Calculated properties

* NbRh in P4/mmm, -0.8% biaxial strain in the (100) plane: SCAN cell volume per atom 15 Å3/atom; vs experimental value: unstrained NbRh (P4/mmm): volume 15.38 Å³/atom (diffraction)
* Zn₅CdSe₃Te₃ in P3m1: HSE06 calculated band gap 1.0 eV
* Al₂Ir in P-62m: MS-B86bl cell volume per atom 15 Å3/atom
* MoCo₂Nb₂Ta in Cmmm: SG4 frequency of the lowest Γ-point optical mode (negative values denote imaginary frequencies) 66.92 cm-1
* RuBaAsO₆ in P312: r2SCAN (remark: not the ground state; without LO-TO splitting) top zone-centre optical mode 711 cm-1
* MoCd₃N₄ in Pmn2₁: r2SCAN conduction-band effective mass 1.12 m₀
* Ag₅BrI₄ in I4/mmm, +2% (110) biaxial strain, out-of-plane dimension fixed: r2SCAN E(ε) − E(0) 5.570 meV atom⁻¹, mean biaxial stress (tension positive) 1.489 GPa
* CsFrAt₂ in P4/mmm, +1.6% (001) biaxial strain, out-of-plane dimension fixed: optB86b-vdW E(ε) − E(0) 2.282 meV atom⁻¹, mean biaxial stress (tension positive) 0.448 GPa
* VRu2 in Immm, +1.6% biaxial strain in the (100) plane: PBEsol (remark: without LO-TO splitting) top zone-centre optical mode 225 cm-1
* CdCu₂SiS₂Se₂ in Fmm2, under 0.5 GPa: SevenNet-l3i5 (machine-learned potential) cell volume per atom 21 Å3/atom
* InY₃S in Pm-3m: LAK cell volume per atom 28 Å3/atom
* ZnMg₃O₄ in Pm-3m, under 20 GPa: PET-OMat-S+D3(BJ) (machine-learned potential) average lattice thermal conductivity at 300 K 49.14 W/m-K, isotropic average of the lattice thermal conductivity tensor at 300 K in the absence of isotopic disorder 53.36 W/m-K
* Pt₂NbAl in P4/mmm: LDA K0 243 GPa
* NbSrNO₂ in P4mm: r²SCAN+D3(BJ)-ATM ε(0) 27
* cubic Laves phase Cr₂Nb: r2SCAN K0 247 GPa; vs experimental value: bulk modulus 229.4 GPa (experiment quoted from Chu et al. 1995)
* ZrNb3C2N2 in P4/mmm: PET-OMat-S (machine-learned potential) K0 271 GPa
* Al₂GaAs₃ in P3m1, +1% biaxial strain parallel to (10-10): TASK calculated band gap 2.1 eV
* GaAgTi₂ in Fm-3m, cell parameters taken from Sc₂AgGa: r2SCAN average distance from each atom to its closest neighbor 2.932 Å, mean bond length between the Ti site and its 8 nearest neighbours 2.932 Å
* Al₂Cd₂Se₅ in P-3m1: SevenNet-l3i5+D3(BJ) (machine-learned potential) K0 40 GPa
* NbSi₂C₃ in Imm2: PET-OMat-S (machine-learned potential) cell volume per atom 12 Å3/atom
* SbInF₆ in R-3: HSE06 (remark: doubtful: it relaxed to a cell whose proportions differ from the given one's by over 8%) calculated band gap 4.2 eV
* Y2Mn2FeCoGe4 in C222: HISS cell volume per atom 18 Å3/atom
* AgMgLiTe₂ in I-4m2: PBEsol (remark: doubtful) average electronic part of the relative permittivity 8.652, zero-frequency electronic refractive index (directional average) 2.941
* Li₂W₃ in I4/mmm: r2SCAN cell volume per atom 16 Å3/atom